First-principles data

Na2AsPS4 (P1, triclinic), -1% uniaxial strain along [001]; PBEsol; total (electronic + ionic) dielectric constant: 8.6
Hg4ZnMgSe4Te2 (Cm, monoclinic), at 2 GPa; HISS; computed electronic band gap: 1.13 eV
ZnSrMgN2 (I4mm, tetragonal); PET-OMat-S (machine-learned potential); wavenumber of the lowest-lying optical phonon at the Brillouin zone centre (negative if imaginary): -195.4 1/cm
InAl3P2SbAs (Amm2); GFN1-xTB (tight binding); highest Gamma-point phonon wavenumber of the calculated cell: 394.7 1/cm
IrGe (P2_13, cubic); r2SCAN; cell volume per atom: 14.5 Å3/atom; vs observed: IrGe (Pnma): volume 15.37 Å³/atom (diffraction)
Zn2Ru2NbHf3 (I4mm, tetragonal); LDA; computed electronic band gap: 0.00 eV
ZnRhLaGe2 (I-4m2, tetragonal); HSE06 (remark: doubtful: it includes the strain energy of another functional's geometry); ΔE_f: -0.80 eV/atom
1T-palladium diselenide, at 4 GPa; r2SCAN+D3(BJ); cell volume per atom: 18.7 Å3/atom; vs observed: PdSe2 (Pbca) at ambient pressure: volume 21.20 Å³/atom (diffraction)